Computed values

InO<sub>3</sub>Sc (space group R3c), -3% biaxial strain in the (0001) plane by PBE0 => calculated VBM–CBM gap 5.11 eV
HfMgSi (space group P6<sub>3</sub>/mmc) by MACE-MPA-0 (machine-learned potential) => Voigt–Reuss–Hill shear modulus 61.67 GPa, Young's modulus E in the Hill approximation 155.7 GPa, C<sub>11</sub> 172.4 GPa, C<sub>12</sub> 72.83 GPa, C<sub>13</sub> 81.85 GPa, C<sub>33</sub> 162.8 GPa
InLiO (space group P4/mmm), +1% biaxial strain in the (001) plane by GGA-PBEsol => minimum optical phonon frequency ω<sub>min</sub> at the Γ point (imaginary modes negative) 74.81 cm^-1
HfPtS<sub>4</sub> (space group P2/m) by optB88-vdW => mean atomic volume 20.5 Å3/atom
Au<sub>2</sub>H<sub>8</sub>SiZn (space group P3m1) by PBE+D3(BJ) => E<sub>form</sub> 0.44 eV per atom
orthorhombic tridymite (silica) (space group C222<sub>1</sub>), +3% uniaxial strain along [010] by Tersoff (force field) => mean atomic volume 15.7 Å3/atom; vs measured: unstrained SiO2 (C2221): volume 15.08 Å³/atom (diffraction)
Co<sub>6</sub>MnPt (space group P4/mmm), +1.5% biaxial strain in the (100) plane, other dimensions held by PBE+rVV10L => maximum local spin moment 2.507 μB
Co<sub>6</sub>FePt (space group P4/mmm) by revPBE => calculated VBM–CBM gap 0.00 eV
Nb<sub>5</sub>Ti (space group P2/m) by AM05 => average DOS within approximately ±0.2 eV of the Fermi level 1.448 states/eV per atom
AsGa<sub>2</sub>N (space group Cm), -0.5% biaxial strain in the (001) plane by GGA-PBEsol => mean atomic volume 16.3 Å3/atom
CdMg<sub>3</sub>O<sub>6</sub>Zn<sub>2</sub> (space group P3m1) by SevenNet-l3i5 (machine-learned potential) (remark: without LO-TO splitting) => highest phonon wavenumber at q = 0 (without LO–TO splitting) 587 cm^-1
HfTiN2 (space group P-6m2) by LAK => average DOS within approximately ±0.2 eV of the Fermi level 0.264 states/eV per atom